Calculated properties

At the PBEsol+D3 level, ZnAlAsSe (R3m) shows a cell volume per atom of 22.1 Å^3/atom.
At the r2SCAN level, ZrTiW2N2 (Amm2) shows a cell volume per atom of 13.2 Å^3/atom.
At the MACE-MPA-0 (machine-learned potential) level, Zr3SnH (Pm-3m) shows a cell volume per atom of 17.9 Å^3/atom.
At the HISS level, Sc6CoNi3Zn2 (I4mm) (remark: doubtful: the cells may be in different spin or electronic states, so their differences needn't come from the stated change) shows a cell volume per atom of 16.5 Å^3/atom.
According to r2SCAN+rVV10, Mg₄Se₃O (P4̄3m) has a cell volume per atom of 21.4 Å^3/atom.
According to HSE06, InPd₃ (Pm3̄m) (+0.75% equibiaxial strain in (111)) has a cell volume per atom of 16.2 Å^3/atom.
According to r2SCAN, A15 AuV₃ (-0.8% equibiaxial strain in (110)) has a cell volume per atom of 14.1 Å^3/atom. As measured, unstrained AuV3 (Pm-3m) has a volume of 15.57 Å³/atom (diffraction).
According to HSE12s+SOC, WCu2In (P4/mmm) has a cell volume per atom of 15.0 Å^3/atom.
According to BEEF-vdW, AlIn₂As₂Sb (Imm2) has a cell volume per atom of 30.2 Å^3/atom.
According to AM05, PdCuZn2 (Pmmn) has a cell volume per atom of 12.9 Å^3/atom.
According to LDA, InAgNa₂Se₂ (P6̄m2) has a cell volume per atom of 21.9 Å^3/atom.
According to PBEsol, Ru₃As₂ (P3̄m1) has a cell volume per atom of 15.0 Å^3/atom.
According to LDA, Ti2VC2 (R-3m) has a cell volume per atom of 10.9 Å^3/atom.
At the Stillinger-Weber (force field) level, ordered Cd₀.₈₇₅Zn₀.₁₂₅S (P3m1) shows a cell volume per atom of 24.1 Å^3/atom.
At the optB88-vdW level, AlWC₂ (P3m1) shows a cell volume per atom of 12.8 Å^3/atom.
According to PBEsol, AlGaSrTeSe₃ (Aem2) has a cell volume per atom of 27.5 Å^3/atom.